Computed values

- CaSnO3 [R3m], at 4 GPa: PBE calculated minimum direct band gap 3.007 eV
- KCoAlF6 [Imma]: PBE+U calculated E_CBM − E_VBM over the mesh k-points only (may exceed the true E_g, taken as 0 if below 0.1 eV) 3.42 eV
- Au3Cu3Sn2 [R-3m]: PBE N(E) within ~0.2 eV of E_F 0.267 states/eV per atom
- TiSiN2O [Cc]: PBEsol cell volume per atom 14.1 Å3/atom
- FeAg [R-3m], under biaxial strain of -0.8% in the (10-10) plane: PBE net magnetic moment μ 1.42 μB/atom
- Cs3Bi7Se12 [Cm], +1% [100] uniaxial strain: PBEsol unit-cell edge length a 27.48 Å, b 4.185 Å, cell length c 13.10 Å, density ρ 6.493 g cm⁻³, avg. NN distance r_NN 2.947 Å, minimum distance from Se to its nearest neighbors 2.787 Å [experiment: Cs3Bi7Se12 (Cm): a = 27.733, b = 4.177, c = 13.286 Å (293 K, X-ray diffraction, on the paper's own axes)]
- cubic Laves phase YFe2, under biaxial strain of -3% in the (111) plane: PBE (remark: doubtful) ΔE vs. the undeformed cell 16.88 meV atom⁻¹
- Ni3Cd3Se4 [Pm]: PBE N(E) within ~0.2 eV of E_F 0.489 states/eV per atom
- GeSe, nanosheet: PBE conduction band minimum below the vacuum level 3.40 eV
- WO3 [P4/nmm]: PBE (remark: doubtful) minimum distance from O to its nearest neighbors 1.769 Å
- LiAuCl2 [P3m1]: PBE0 calculated minimum direct band gap 2.890 eV
- WMo3S6Te2 [Imm2], -3% biaxial strain in the (010) plane: r2SCAN+rVV10 calculated minimum direct band gap 0.918 eV
- La2RuMnO6 [Fm-3m]: PBE net magnetic moment μ 0.40 μB/atom
- Ge3C [P-6m2]: MACE-MPA-0 (machine-learned potential) E_form 0.51 eV/atom
- μ-Nb6Fe7 [R-3m], +2% biaxial strain in (0001), no Poisson relaxation: SevenNet-l3i5 (machine-learned potential) ΔE vs. the undeformed cell 14.13 meV atom⁻¹, average in-plane stress (σ_xx + σ_yy)/2 (tensile > 0) 7.630 GPa
- Ga3P2As [P3m1]: PBEsol cell volume per atom 20.9 Å3/atom
- NbRu2Ag [Fm-3m]: PET-MAD-S 1.6 (machine-learned potential) aggregate compressional wave velocity V_P 5.107 km s⁻¹, S-wave velocity of the polycrystalline material 2.320 km s⁻¹, Θ_D (elastic) 315.2 K
- VCoSi [Pnma], under biaxial strain of -1% in the (100) plane: CHGNet 0.3.0 (machine-learned potential) cell volume per atom 12.0 Å3/atom [experiment: unstrained VCoSi (Pnma): volume 12.23 Å³/atom (293 K, diffraction)]
- LuYAl2O6 [R32]: HSE06@PBE calculated minimum direct band gap 7.082 eV
- AgBiO3 [R-3], +2.4% [0001] uniaxial strain: PET-OMat-S (machine-learned potential) ΔE vs. the undeformed cell 1.516 meV atom⁻¹, σ_uniaxial (tensile > 0) 1.299 GPa
- CrSBr, nanosheet: PBEsol+U maximum spin magnetic moment on a single atom 3.041 μ_B
- wurtzite GaN: r2SCAN+rVV10 calculated minimum direct band gap 2.317 eV [experiment: band gap 3.42 eV (wurtzite, 300 K)]
- Ba2Mn3As2O2 [I-4m2]: revPBE net magnetic moment μ 0.49 μB/atom
- K2NiF4-type K2MnF4: PBE+U maximum spin magnetic moment on a single atom 4.606 μ_B [experiment: ordered moment 4.54 μB (K2NiF4 type, single crystal, for Mn, 4.2 K, neutron scattering)]
- SnAs2CSe5 [P3m1]: rev-vdW-DF2 density ρ 5.788 g cm⁻³, avg. NN distance r_NN 2.634 Å, unit-cell edge length a 3.798 Å, cell length c 15.51 Å, mean Sn-site bond distance (CN = 6) 2.912 Å
- Ge3Hf3N8 [R3]: PET-OMat-S (machine-learned potential) cell volume per atom 13.6 Å3/atom
- H4FeMnO4 [P2/m]: optB86b-vdW (remark: not the ground state) maximum spin magnetic moment on a single atom 4.498 μ_B
- LiF [Fm-3m]: GW (G0W0@PBE) calculated minimum direct band gap 13.73 eV [experiment: band gap 13.6 eV (direct)]
- SiSn [F-43m]: PBE0 calculated minimum direct band gap 2.008 eV
- TbGdFe8B2 [P6/mmm]: PBE+U E_form -0.21 eV/atom
- Mg3ZnO4 [Pm-3m]: revPBE+U+D3(BJ)-ATM cell volume per atom 9.5 Å3/atom
- Hf2TiSe3Te3, nanosheet, biaxial strain ε_∥ = +1%: PBEsol N(E) within ~0.2 eV of E_F 0.244 states/eV per atom